Computed values

According to GGA-PBE, AlB2-type MgB2 (P6/mmm) (-1.5% uniaxial strain along [11-20]) has a calculated VBM–CBM gap of 0.00 eV. In experiments on unstrained MgB2 (P6/mmm), the band gap is 0 eV (a metal, no gap).
According to GGA-PBEsol, AlH3 (aluminium hydride) (R-3c) (under an applied pressure of 1.5 GPa) has a calculated VBM–CBM gap of 2.44 eV. In experiments on AlH3 (R-3c) at ambient pressure, the optical gap is 3.72 eV (powder, UV-vis diffuse reflectance absorption edge).
At the HSE06@PBE level, GaAlN2 (P3m1) (+1.2% biaxial strain in the (0001) plane) shows a calculated VBM–CBM gap of 4.05 eV.
At the GW (G₀W₀@PBEsol) level, NaCl-type barium monosulfide (under an applied pressure of 6 GPa) shows a calculated VBM–CBM gap of 3.12 eV. As measured, BaS (Fm-3m) at ambient pressure has a band gap of 4.0 eV.
At the GW (G₀W₀@PBE) level, BaAlGeH (P3m1) (remark: doubtful: the step to a band edge, which was taken from another method's bands, may not hold here) shows a calculated VBM–CBM gap of 1.13 eV.
At the r²SCAN level, CuI (cuprous iodide) (Cmcm) shows a calculated VBM–CBM gap of 0.47 eV. In experiments on CuI (F-43m), the band gap is 3.0 eV.
According to PBE0, w-boron nitride has a calculated VBM–CBM gap of 7.40 eV. As measured, BN (hexagonal (α-BN), P63/mmc) has a band gap of 6.0 eV (approximate).
According to GGA-PBEsol, AlC2 (P6/mmm) (lattice parameters set to AlB2 values) has a calculated VBM–CBM gap of 0.00 eV.